Calculated properties

[PBE+D3(BJ)] α-SnO (P4/nmm), two-dimensional (2D) nanosheet, 1 ML: E_f = -1.18 eV/atom
[SCAN] MgSiP2O8 (Amm2), neutral P vacancy (site 1 of 2), 24-atom cell: total spin magnetic moment of the cell = 3 Bohr magnetons, maximum site-projected spin moment = 0.793 Bohr magnetons
[DFT (PBEsol)] hexagonal FeSb (P63/mmc): electronic DOS in a window of about ±0.2 eV centered on the Fermi energy = 1.019 states/eV per atom, ⟨v_F⟩ = 2.815 10⁵ m/s, spin polarization near the Fermi level = -46.74 %, maximum site-projected spin moment = 1.441 Bohr magnetons
[DFT (PBEsol)] C49-TiSi2 (100) surface, 3.5 Å thick: average nearest-neighbor distance ⟨d_NN⟩ = 2.432 Å, extent of the slab's atomic coordinates along the surface normal = 2.372 Å, minimum interatomic distance = 2.370 Å
[HSE06@PBE] orthorhombic Ga3P2As (110) surface (Cmc21), 11.4 Å thick: ionization potential = 5.65 eV
[r2SCAN meta-GGA] LiRhAl2 (Fm-3m), neutral Rh vacancy, 32-atom cell: average outward displacement of the defect's nearest neighbors = 0.056 Å, displacement d_max of the most displaced host atom = 0.056 Å
[DFT (PBE)] CaF2 (Pmc21), (010) surface, 8.3 Å film: ionization potential = 7.96 eV; vs experiment: CaF2 (Fm-3m): ionisation energy 11.96 eV (printed as work function, counted from valence band top)
[DFT (PBEsol)] monoclinic ScInGa2O6 (Cm): electron band mass = 0.30 m₀
[DFT (PBE)] hexagonal WPb2 (0001) surface (P6222), 10.2 Å thick: electronic DOS in a window of about ±0.2 eV centered on the Fermi energy = 0.915 states/eV per atom
[HSEsol] shcherbinaite (V2O5), two-dimensional (2D) nanosheet, 1 ML: calculated bandgap energy = 3.66 eV; vs experiment: bulk V2O5 (orthorhombic layered (Pmmn)): optical gap 2.38 eV (optical reflectance)
[SevenNet-l3i5 (machine-learned potential)] monoclinic NiWO4 (001) surface (P2/c), 5.0 Å thick: γ_surf = 1.09 J m-2
[MACE-MPA-0 (machine-learned potential)] HfTa3O8 (Pmmm): cell volume per atom = 12.2 Å³ per atom